Crystal  Symmetry  observed  Theory  Incompressibility [GPa]
DyVO4  I41/amd  bulk modulus = 118 GPa (powder, high-pressure X-ray diffraction in boron nitride)  AM05  136
Ni2SiO4  Fd-3m  bulk modulus = 233 GPa (spinel (ringwoodite), anhydrous, K' fixed at 4.8)  BEEF-vdW  188
CsCl-type TiNi  -  bulk modulus = 140 GPa (B2)  rev-vdW-DF2  169
euclase (BeAlSiO₄(OH))  -  bulk modulus = 159 GPa (euclase, single crystal, isothermal, pressure derivative assumed 4, static compression)  vdW-DF3-opt2  148
antifluorite Mg₂Ge  Fm3̄m  bulk modulus = 54.6 GPa (Voigt average from measured stiffnesses)  LAK  55
LaFe4Sb12  Im-3  bulk modulus = 89 GPa (skutterudite, 298 K, 99% dense)  PBEsol, Reuss's bound at 300 K, on the crystal relaxed again in that  96
pyrochlore Y2Ti2O7  Fd-3m  bulk modulus = 204 GPa (high-pressure X-ray diffraction)  PBE0  208
chalcopyrite ZnGeP₂  -  bulk modulus = 79 GPa (energy-dispersive x-ray diffraction in a diamond anvil cell)  DFT-LDA  89
NZP-type RbTi₂(PO₄)₃  -  bulk modulus = 104 GPa (R-3c, single crystal, high-pressure single-crystal XRD)  vdW-DF3-opt2, Reuss's bound, as under hydrostatic pressure  114
rock-salt CrN  Fm3̄m  bulk modulus = 257 GPa (powder, 300 K, synchrotron X-ray diffraction in a large-volume press)  OFR2  270
cubic barium boride BaB₆  Pm3̄m  -  optB86b-vdW  149
Ti3SiC2  P63/mmc  bulk modulus = 206 GPa (diamond-anvil cell XRD)  r2SCAN meta-GGA  193